First-principles data

Formula  Symmetry  System  Method  Remark  Result  measured
rhombohedral Zn₄CdSSe₄  R3m, No. 160  -  Stillinger-Weber (force field)  -  Voigt–Reuss–Hill shear modulus 30.71 GPa; polycrystalline Young's modulus (Hill) 79.88 GPa; stiffness matrix element C11 109.1 GPa; stiffness matrix element C12 46.38 GPa; stiffness matrix element C13 43.57 GPa; stiffness matrix element C33 115.5 GPa  -
monoclinic CdPt₂La₂  C2/m, No. 12  -  PET-MAD-S 1.6 (machine-learned potential)  -  highest Γ-point phonon frequency of the simulation cell 146.9 cm⁻¹  -
monoclinic ZrO2  P21/c  -  DFT-HSE06  -  theoretical lowest direct bandgap 5.256 eV  smallest direct gap 5.3 eV (monoclinic, electron energy loss spectroscopy)
Sn7C  Pmm2  +1.5% uniaxial strain along [001], other dimensions held  DFT-PBEsol  -  electronic DOS in a window of about ±0.2 eV centered on the Fermi energy 0.228 states/eV per atom; strain energy per atom 1.428 meV atom⁻¹; uniaxial stress (tension positive) 1.025 GPa  -
rhombohedral SrB₂HfO₆  R3̄c, No. 167  -  DD-PBE0  -  theoretical lowest direct bandgap 8.606 eV  -
tetragonal PdBaSi₃  I4mm, No. 107  -  DFT-r2SCAN  -  electronic DOS in a window of about ±0.2 eV centered on the Fermi energy 0.366 states/eV per atom; Drude ħω_p (rms average over x, y and z) 4.970 eV; free-carrier plasma energy in the ab plane 5.503 eV; ħω_p,c 3.679 eV; ⟨ρλ⟩ (orientational average) 15.61 10⁻¹⁶ Ω m²; in-plane ρλ product 13.31 10⁻¹⁶ Ω m²  -
tetragonal Ag₃Y₂Ba  P4/mmm, No. 123  -  DFT (LDA)  doubtful: it includes the strain energy of another functional's geometry  formation energy -0.27 eV atom⁻¹  -
cubic double perovskite TaAlSr₂O₆  -  +2.4% uniaxial strain along [001]  DFT (LDA)  -  theoretical lowest direct bandgap 3.526 eV  -